| formula | symmetry | system | measured | theory | remark | result |
|---|---|---|---|---|---|---|
| gamma-Y₂Si₂O₇ | - | (001) biaxial strain, ε = -2.25% | - | DFT (PBEsol) | - | electron effective mass 0.52 electron masses |
| TaVS5 | Pm | at 5 GPa | - | r2SCAN meta-GGA | - | volume 19.4 Å³ per atom |
| cubic In₂AgZn | Fm3̄m | - | - | DFT (PBE) | - | density of states within about 0.2 eV of the Fermi level 0.403 states/eV per atom; mean Fermi velocity 13.88 10⁵ m/s; elastic constant C11 41.48 GPa; elastic constant C12 48.48 GPa; elastic constant C44 4.30 GPa |
| C14 Laves phase TiFe2 | P63/mmc | +1.2% uniaxial strain along [0001] | unstrained TiFe2 (P63/mmc): volume = 13.00 Å³/atom (diffraction) | DFT (PBE) | doubtful | volume 12.8 Å³ per atom |
| Fe2SSe | P4/nmm | -3% biaxial strain in the (001) plane | - | rev-vdW-DF2 | doubtful | lattice constant a 3.492 Å; lattice constant c 10.77 Å; density 5.630 g/cm³; mean distance to the nearest neighbour 2.227 Å; shortest distance from S to its first shell of neighbours 2.159 Å; longest distance from S to its first shell of neighbours 2.159 Å |
| trigonal La₅YO₉ | P3m1 | +1.5% (112̄0) biaxial strain, out-of-plane dimension fixed | - | PBE0@PBE | doubtful | theoretical smallest direct gap 6.572 eV |
| trigonal B₂NP | P3m1 | - | - | SevenNet-0 (machine-learned potential) | - | shear modulus (Hill average) 79.49 GPa; Young's modulus (Hill average) 214.5 GPa; elastic constant C11 364.5 GPa; elastic constant C12 270.4 GPa; elastic constant C13 102.0 GPa; elastic constant C33 460.4 GPa |
| tetragonal Pb₂BiTaO₆ | P4/mmm | under 3 GPa pressure | - | DFT (PBE) | - | volume 15.3 Å³ per atom |
| trigonal MoSi₂C₃ | P3m1 | - | - | DFT (PBE) | - | density 4.595 g/cm³; mean distance to the nearest neighbour 1.920 Å; lattice constant a 3.113 Å; lattice constant c 8.100 Å; mean distance from the Mo site to its 4 nearest neighbours 2.047 Å |
| CdMgSe2 | P3m1 | - | - | HSE06 hybrid DFT | - | theoretical band gap 2.38 eV |
| tetragonal SrBaHf₂O₆ | P4/mmm | - | - | DFT (PBE) | - | theoretical band gap 3.63 eV |
| hexagonal Zr₄AlN₃ | P6₃/mmc | under 5 GPa pressure | - | DFT-LDA | - | density of states within about 0.4 eV of the Fermi level 0.248 states/eV per atom |